MgInSe2 (P4/mmm) / r²SCAN / cell volume per atom: 23.1 Å³ per atom
Ag<sub>2</sub>HgZn<sub>2</sub> (P4/mbm, #127) / r²SCAN+rVV10 / cell volume per atom: 16.8 Å³ per atom
NaPbBiTe<sub>3</sub> (Imm2, #44) / r²SCAN / cell volume per atom: 33.5 Å³ per atom
KBa<sub>3</sub>AgHgBi<sub>2</sub> (Pmm2, #25) / r²SCAN+rVV10 / cell volume per atom: 36.4 Å³ per atom
Fe2TiSb (Fm-3m) / r²SCAN / cell volume per atom: 13.9 Å³ per atom
LiAl<sub>3</sub>Si<sub>6</sub> (Pmma, #51) / PBEsol / cell volume per atom: 18.4 Å³ per atom
Pb3InTe4 (Fm-3m) / r²SCAN+rVV10 / cell volume per atom: 33.5 Å³ per atom
ordered Mg<sub>0.5</sub>Cd<sub>0.5</sub>In (F-43m, #216) / r²SCAN+rVV10 / cell volume per atom: 23.6 Å³ per atom
ZnBe3Te4 (Cm) / r²SCAN / cell volume per atom: 24.1 Å³ per atom
SmLu<sub>3</sub>O<sub>6</sub> (Ia-3, #206) / r²SCAN / cell volume per atom: 14.5 Å³ per atom
HfTi3O8 (P-4m2) / r²SCAN+U / cell volume per atom: 12.1 Å³ per atom
Ba<sub>3</sub>AlO<sub>4</sub>F (Pnma, #62) / r²SCAN / cell volume per atom: 17.3 Å³ per atom
ilmenite-type TlSbO<sub>3</sub> (R-3, #148) / HSE06+D3 / cell volume per atom: 17.1 Å³ per atom [expt.: TlSbO3 (P6322): volume 17.40 Å³/atom (diffraction)]
NaCl-type ThGe / r²SCAN / cell volume per atom: 28.3 Å³ per atom [expt.: volume 27.72 Å³/atom (diffraction)]
TcGe (P213) / r²SCAN / cell volume per atom: 14.5 Å³ per atom
3R-tungsten diselenide (R3m, #160) / vdW-DF-cx / cell volume per atom: 20.2 Å³ per atom [expt.: WSe2 (P63/mmc): volume 20.15 Å³/atom (diffraction)]
CsZr<sub>4</sub>O<sub>4</sub>(AsO<sub>4</sub>)<sub>3</sub> (P-42m, #111) / r²SCAN / cell volume per atom: 24.4 Å³ per atom
Zn<sub>4</sub>AlSbTe<sub>4</sub> (R3m, #160) / HSE06+D3 / cell volume per atom: 27.7 Å³ per atom
Ba2ZnTeO6 (Fm-3m) / HSE06 / cell volume per atom: 13.5 Å³ per atom
ScVCoB6 (Pmma) / r²SCAN / cell volume per atom: 8.3 Å³ per atom
BP (boron phosphide) (P6<sub>3</sub>mc, #186) / r²SCAN+rVV10 / cell volume per atom: 11.6 Å³ per atom [expt.: BP (F-43m): volume 11.77 Å³/atom (diffraction)]
Ti<sub>4</sub>O<sub>6</sub>NF (Cm, #8) / r²SCAN+U / cell volume per atom: 10.8 Å³ per atom
Cu<sub>3</sub>Ta<sub>7</sub>O<sub>19</sub> (P6<sub>3</sub>/m, #176) / r²SCANh / cell volume per atom: 11.6 Å³ per atom
cubic tin monoselenide (P2<sub>1</sub>3, #198) / PBEsol / cell volume per atom: 26.2 Å³ per atom [expt.: SnSe (Fm-3m): volume 27.27 Å³/atom (diffraction)]